Simulation summary

| Crystal | Symmetry | Case | experiment | Method | Remark | Result |
|---|---|---|---|---|---|---|
| Nb-Al compound Nb$_8$Al | Fmmm | - | - | DFT (PBEsol) | - | elastic Debye temperature 331.1 K |
| In6GaP4As3 | R3m | - | - | DFT (r2SCAN) | without LO-TO splitting | highest zone-center phonon 333 cm-1 |
| OsOBr$_2$ | Immm | - | - | HSE06+D3(BJ) | - | volume 20.2 Å³/atom |
| cesium gold carbide CsAuC$_2$ | P4/mmm | - | highest zone-centre phonon 1993 cm⁻¹ (powder, Raman) | hybrid DFT (HSE06) | without LO-TO splitting | highest zone-center phonon 2063 cm-1 |
| ordered BaW$_{0.5}$Mo$_{0.5}$O$_4$ | I-4 | - | - | MGGAC | doubtful | hole mass (harmonic mean over directions) 3.485 m_e |
| CsSnH | Ama2 | - | - | DFT (PBEsol) | - | electron effective mass 0.36 m_e |
| Ge$_3$C | R-3m | - | - | hybrid DFT (HSE06) | - | density of states within about 0.2 eV of the Fermi level 0.054 states/eV per atom |
| MnZn12 | Im-3 | - | - | DFT (r2SCAN) | doubtful | lowest optical phonon at the zone centre (negative if imaginary) 51.42 cm⁻¹ |
| La-Pd-Au-Zn compound LaPdAuZn | R3m | - | - | DFT (PBEsol) | without LO-TO splitting | highest zone-center phonon 186 cm-1 |
| ordered In$_{0.5}$Ga$_{0.5}$P$_{0.25}$Sb$_{0.75}$ | Cm | at p = 4.5 GPa | - | DFT (PBEsol) | without LO-TO splitting | highest zone-center phonon 364 cm-1 |
| Mn-Fe-Pd compound MnFe$_2$Pd$_3$ | P4/mmm | - | - | DFT (PBEsol) | not the ground state | calculated band gap 0.00 eV |
| barium strontium oxide BaSr$_2$O$_3$ | Cmcm | - | - | DFT (PBEsol) | - | electron effective mass 0.70 m_e |
| CsNO3 | Pmmn | +1% biaxial strain in the (100) plane | - | SOGGA | without LO-TO splitting | highest zone-center phonon 1424 cm-1 |
| InAl$_3$N$_3$As | P3m1 | - | - | hybrid DFT (HSE06) | doubtful: it includes the strain energy of another functional's geometry | formation energy -0.61 eV/atom |
| W-Al compound WAl$_3$ | Pm-3m | - | - | vdW-DF3-opt2 | - | calculated band gap 0.00 eV |
| HfTiGe2O8 | Pmmm | - | - | DD-RSH-CAM | - | calculated smallest direct gap 4.229 eV |